DFT results

We ran VASP (PBEsol with hybrid band edges) on Zn/Cd co-doped CuI (Zn: 10^15.1 cm⁻³, Cd: 10^15 cm⁻³, growth temperature: 350 °C, anion share: 0.75) and found that its log₁₀ of the hole density in cm⁻³ is 19.14, its acceptor level EA is 0.150 eV and its dopant chemical potential relative to saturation is -0.632 eV.
We ran DFT (PBEsol) on strontium uranate (SrUO₄) (space group #166) and found that its V/N is 13.4 Å^3/atom.
We ran r²SCAN+rVV10 on the (010) surface of PbTi2SnO6 (space group P-1) and found that its surface energy is 0.54 J m⁻².
When Al2O3: α-Al2O3 with 2 N added and 1 O removed, in charge state −2, structure e1553f is calculated with our DFT code (PBEsol), the E − E_start is -0.06 eV.
When Mo₂Ti (space group #139) is calculated with DFT (PBE), the V/N is 15.8 Å^3/atom.
When Cu₃CsS₂ (space group #164) is calculated with r²SCAN+rVV10, the density is 4.10 g/cm³, the decomposition energy ΔEd (compound minus competing phases) is 14 meV/atom and the crystal binding energy relative to isolated atoms is 3.80 eV atom⁻¹.
When a (111) slab of AlBePt₂ (space group #225) is calculated with DFT (r2SCAN), the work function Φ is 4.78 eV.
When GdNaCs₄O₄ (space group #23) is calculated with DFT (r2SCAN), the density is 5.21 g/cm³ and the crystal binding energy relative to isolated atoms is 3.73 eV atom⁻¹.
When H3C–Si–Si–NH2 dimers at +2% strain is calculated with DFT (PBE), the strain and crowding energy E_strain+crowding is 0.19 eV per dimer and the ionisation energy is 3.64 eV.
When InMgBr₃ (space group #62) is calculated with r²SCAN+rVV10, the V/N is 28.2 Å^3/atom. Measurements on it find a volume of 28.69 Å³/atom (diffraction).
When configuration 891653 of GaN after removal of 1 Ga and incorporation of 1 F, 1 N and 1 Si is calculated with DFT (r2SCAN), the E − E_start is -0.54 eV.
When GaFeO₂Cl₂ (space group #4) is calculated with r²SCAN+U+rVV10, the formation energy per atom is -1.54 eV atom⁻¹.
When Rh2O3(II)-type indium sesquioxide is calculated with hybrid DFT (HSE06), the computed band gap is 2.48 eV. As measured, In2O3 (cubic bixbyite, Ia-3) has a band gap of 2.9 eV.
When Cu₂HfSi₂ (space group #129) is calculated with DFT (r2SCAN), the magnetization M is 0.00 Bohr magnetons per atom.
When Li–S in 10 nm of Ga19In17N36 is calculated with VASP (PBE+U), the energy level above the valence-band maximum (VBM) is 0.8446 eV, the nonradiative electron capture barrier is 0.0894 eV and the log10(τ_SRH) is -9.07 s.
We ran DFT (r2SCAN) on a (013) slab of GaIr₂B (space group #38) and found that its surface energy is 0.92 J m⁻².